Calculated properties

crystal; space group; case; lab value; functional; remark; result
Be3ZnS2Te2; P3m1, No. 156; -; -; HSE06; -; computed energy band gap 1.72 eV
Sr2MgS3; P-3m1, No. 164; -; -; DD-PBE0; -; computed direct gap Eg,dir 4.354 eV
Pb2Cd3SeTe4; I4mm, No. 107; at 6 GPa; -; SOGGA11; -; DOS near EF (about ±0.2 eV) 0.145 states/eV per atom
Hf2ZrTiN4; C2/m; +3% biaxial strain in the (100) plane; -; PBEsol; -; atomic volume 11.4 A^3/atom
Al2TiO5; Pnnm, No. 58; +2% isotropic strain within the (010) plane; -; HSE06; -; "maximum first-shell bond length around titanium 1.825 Å; strain perpendicular to the (010) plane -1.580 %"
CoNiAg6; Cmmm, No. 65; -; -; PBEsol; -; "ρ 10.38 g cm⁻³; mean nearest-neighbor separation 2.629 Å; a 2.928 Å; lattice constant b 4.575 Å; c lattice constant 18.27 Å; average Ag-site bond length (14 nearest neighbors) 2.913 Å"
Ru2CoAl4; P4/mmm, No. 123; -; -; HSE06; -; atomic volume 13.9 A^3/atom
Ni2Mo3O8; P63mc, No. 186; -; ordered moment 1.1 μB (hexagonal, polar honeycomb M2Mo3O8 type, single crystal, for Ni, 2 K, single-crystal neutron diffraction); r2SCAN; doubtful: this method may have relaxed the cell to another structure than the given one; "DOS near EF (about ±0.4 eV) 0.261 states/eV per atom; spin polarisation near the Fermi level -63.65 %; largest local magnetic moment (spin contribution) 1.647 Bohr magnetons"
HfSnS2Te2; P-3m1, No. 164; +1% isotropic strain within the (0001) plane; -; rev-vdW-DF2; -; "DOS near EF (about ±0.2 eV) 0.203 states/eV per atom; average in-plane normal stress (+ tensile, − compressive) 1.080 GPa"
AlGa2N2P; P3m1, No. 156; -; -; MACE-MPA-0 (machine-learned potential); -; lowest zone-centre optic mode frequency (negative when imaginary) 88.00 cm⁻¹
ScPt2Zn; Fm-3m, No. 225; -; -; HSE12s; -; computed energy band gap 0.00 eV
Co2AgCuAl6; P3m1, No. 156; -; -; r2SCAN; -; DOS near EF (about ±0.2 eV) 0.344 states/eV per atom
MgTi3C; Pm-3m, No. 221; -; -; PBEsol; without LO-TO splitting; highest phonon wavenumber at q = 0 (without LO–TO splitting) 658 cm⁻¹
CaO2; I4/mmm, No. 139; at 4 GPa; -; SevenNet-0 (machine-learned potential); -; atomic volume 11.9 A^3/atom
InBi2; P6/mmm, No. 191; -0.8% uniaxial deformation along [1-100]; -; optB88-vdW; doubtful; average band velocity magnitude at EF 10.02 10⁵ m/s
Sc2AlSb; Cmcm, No. 63; fixed Sc2SnSb cell; -; r2SCAN; -; elastic Debye temperature θD 331.5 K